DFT results

Bi2S3 (R-3m), sheet, 3 layers; r²SCAN+D3(BJ); ionization energy 6.32 eV
(110) Si surface (Ia-3, No. 206), 9.3 Å film, hydrogen-capped; DFT (r2SCAN); surface energy relative to the bulk and H2 molecules 0.047 J/m²
titanium niobium oxide (TiNbO4) (Pnc2, No. 30), (010) slab, 4.7 Å film; DFT-PBEsol; calculated band gap 0.00 eV
barium aluminum tantalum oxide (Ba2AlTaO6) (Fm-3m, No. 225), neutral Ba monovacancy (V_Ba), 40-atom cell; DFT-PBEsol; mean outward shift of the defect site's first shell of neighbours 0.033 Å; largest shift of a host atom 0.091 Å
BaSnS2, (010) film, about 12 Å thick, with Sr for the outermost Ba; DFT-PBEsol; ionization energy 4.08 eV
cobalt tungsten phosphide (CoWP) (Pnma, No. 62), (010) slab, 7.5 Å film; DFT-PBE; density of states within about 0.2 eV of the Fermi level 0.971 states/eV per atom
SnSiC2 (R3m), (11-20) surface, 8.3 Å film; DFT (LDA) (remark: doubtful: the gap is so narrow that the bands may be crossed or inverted); calculated band gap 0.09 eV
(100) intermetallic MnFeNi2 surface (I-4m2, No. 119), 5.3 Å film; DFT (r2SCAN); work function 4.40 eV
TiNbGe4 (F222); WC; volume 15.8 Å³ per atom
(11-20) Al5P4As surface (R3m, No. 160), 5.9 Å film; DFT-PBE; ionization energy 5.50 eV
Y2O3 (R-3c), (0001) surface, 7.6 Å film; HSE06@PBE; calculated smallest direct gap 4.360 eV; vs expt.: bulk Y2O3 (bixbyite, Ia-3): band gap 5.5 eV
(0001) dhcp Co surface, 13.9 Å film; rSCAN (remark: doubtful: it includes the strain energy of another functional's geometry); surface energy 2.29 J/m²; vs expt.: Co (Fm-3m): mean surface energy 1.95 J/m² (solid-vapour, near melting point)
MgZnSnO4 (Pmc21); revPBE+U (remark: doubtful: it includes the strain energy of another functional's geometry); energy of mixing from Mg2SnO4 and Zn2SnO4 in the Pbam structure 7.541 meV/atom
InGaNAs (R3m), (11-20) surface, 5.6 Å film; DFT-PBE; ionization energy 4.70 eV
Ti4AlC2As (P-6m2, No. 187), neutral Al-on-As antisite (Al_As), 32-atom cell; DFT (r2SCAN); density of states within about 0.4 eV of the Fermi level 0.421 states/eV per atom
scandium gallium nitride (ScGaN2) (Imma, No. 74), neutral Ga monovacancy (V_Ga) (site 1 of 2), 32-atom cell, from the pure elements; DFT-PBEsol; formation energy 5.73 eV
HfSiC2 (P3m1), (11-20) surface, 8.2 Å film; DFT-PBEsol; calculated smallest direct gap 0.564 eV
Mn3Si (Fm-3m); DFT-PBEsol (remark: doubtful); lattice constant a 5.566 Å; density 7.429 g/cm³; mean distance to the nearest neighbour 2.410 Å; shortest distance between two atoms 2.410 Å; vs expt.: a = 5.72 Å (cubic AlFe3-type, powder, 300 K, X-ray diffraction), density 6.6 g/cm³ (cubic)
BiSbTe3, neutral Te vacancy (next to 2 Bi and 1 Sb) in a sheet, 20-atom cell; hybrid DFT (HSE06); calculated gap between filled and empty levels 0.713 eV
indium telluride (In2Te5) (Cmc2_1, No. 36), freestanding sheet, 1 layer; r²SCAN+D3(BJ); mean distance to the nearest neighbour 2.812 Å; height between the outermost atoms 4.121 Å; lattice constant a 4.321 Å; lattice constant b 16.66 Å
tantalum niobium carbide (TaNbC2) (C2/m, No. 12), (100) slab, 15.7 Å film; DFT-PBE; surface energy 1.52 J/m²
MnBr2, Li substituting for Mn in a sheet, 8.33% Li; DFT-PBE; net spin moment of the cell 54 μB; largest spin moment on one atom 4.386 μB
Ga2AsBi (R3m), Sb substituting for As, 1 in 13; DFT (LDA); substitution energy 0.15 eV
(110) gamma-CuTi-type TiAg surface, 8.1 Å film; DFT-PBEsol; surface energy 1.83 J/m²
GaAlInP3 (P3m1), (11-20) surface, 4.0 Å film; r²SCAN+D3(BJ)-ATM; calculated smallest direct gap 2.507 eV
titanium oxide (TiO2) (C2, No. 5), O-site N (N_O) (site 3 of 5), 1 in 16; LDA+U; net spin moment of the cell 1 μB; largest spin moment on one atom 0.820 μB
bismuth tantalum sulfide (BiTaS4) (Cm, No. 8), freestanding sheet, 1 layer; DFT-PBE; work function 6.14 eV
MoTiSe2Te2 (P3m1); r²SCAN+D3(BJ); lattice constant a 3.508 Å; lattice constant c 13.38 Å
yttrium scandium aluminum nitride (YScAl4N6) (Cm, No. 8); DFT-PBEsol; lattice constant a 5.708 Å; lattice constant b 9.966 Å; lattice constant c 5.044 Å
trigonal Te, Sb substitutional (Sb_Te), 5.56% Sb; DFT-PBEsol; lattice constant a 4.373 Å; change in volume per atom -0.369 %
B27 TiSi, Si-site Ge (Ge_Si), 1 in 16; DFT-PBE; density of states within about 0.4 eV of the Fermi level 0.425 states/eV per atom
Sc4S3Se3, neutral Se-on-S antisite (Se_S) (6-fold site) in a sheet, 20-atom cell, from the pure elements; WC (remark: doubtful: it includes the strain energy of another functional's geometry); formation energy 0.39 eV